Computed values

chalcopyrite CuAlSe₂ [I4̄2d, tetragonal], point defect P_Cu, 1 out of 10 by r2SCAN50 -> calculated width of the largest electronic gap close to E_F 3.986 eV, calculated electronic gap between occupied and empty levels 3.986 eV [measured: undoped CuAlSe2 (chalcopyrite, I-42d): band gap = 2.7 eV (298 K)]
Mg₂YBiO₆ [R3, rhombohedral], point defect Sb_Bi, 1 out of 4 by DFT-HSE06 -> calculated width of the largest electronic gap close to E_F 3.547 eV, calculated electronic gap between occupied and empty levels 3.547 eV
BaTiO₃ [C222₁, orthorhombic], point defect Y_Ba (site 1 of 2), 1 out of 6 by DFT-HSE06 -> calculated width of the largest electronic gap close to E_F 3.519 eV, calculated electronic gap between occupied and empty levels 0.000 eV [measured: undoped BaTiO3 (P4mm): band gap = 3.2 eV]
high-pressure clinoenstatite (MgSiO₃) [C2/c, monoclinic], point defect Ga_Mg (site 1 of 2), 1 out of 12 by r2SCAN+D3(BJ)-ATM -> calculated width of the largest electronic gap close to E_F 3.864 eV, calculated electronic gap between occupied and empty levels 0.703 eV [measured: undoped MgSiO3 (enstatite, Pbca): band gap = 8.8 eV (300 K, normal-incidence specular reflectance)]
W2SSeTe2 [P3m1], neutral Se-on-S antisite, 24-atom cell by GW (G₀W₀@r2SCAN) -> calculated width of the largest electronic gap close to E_F 0.820 eV, calculated electronic gap between occupied and empty levels 0.820 eV
TiSn₃S₈ [P3̄m1, trigonal], point defect Se_S (site 3 of 4), 1 out of 24 by r2SCAN+D3(BJ) -> calculated width of the largest electronic gap close to E_F 0.756 eV, calculated electronic gap between occupied and empty levels 0.756 eV
SnGe5Si2 [Pm], neutral Si-on-Sn antisite, 32-atom cell by DFT-HSE06 -> calculated width of the largest electronic gap close to E_F 0.406 eV, calculated electronic gap between occupied and empty levels 0.406 eV
MgCdZn₂Se₄ [P3m1, trigonal], neutral point defect Znᵢ, supercell of 32 atoms by r2SCAN+D3(BJ) -> calculated width of the largest electronic gap close to E_F 0.582 eV, calculated electronic gap between occupied and empty levels 0.582 eV
MgGeAs2 [I-42d], Ru substituting for Mg, 1 in 10 by DFT-HSE06 -> calculated width of the largest electronic gap close to E_F 0.749 eV, calculated electronic gap between occupied and empty levels 0.000 eV
PtSi₄P₄ [P1, triclinic] by CAM-B3LYP (remark: doubtful) -> calculated width of the largest electronic gap close to E_F 2.915 eV, calculated electronic gap between occupied and empty levels 2.915 eV
SrYAgSe₃ [P2₁/m, monoclinic] by DFT-PBEsol -> calculated width of the largest electronic gap close to E_F 0.802 eV, calculated electronic gap between occupied and empty levels 0.802 eV
BaRuSbO6 [P312] by DFT-r2SCAN -> calculated width of the largest electronic gap close to E_F 0.674 eV, calculated electronic gap between occupied and empty levels 0.674 eV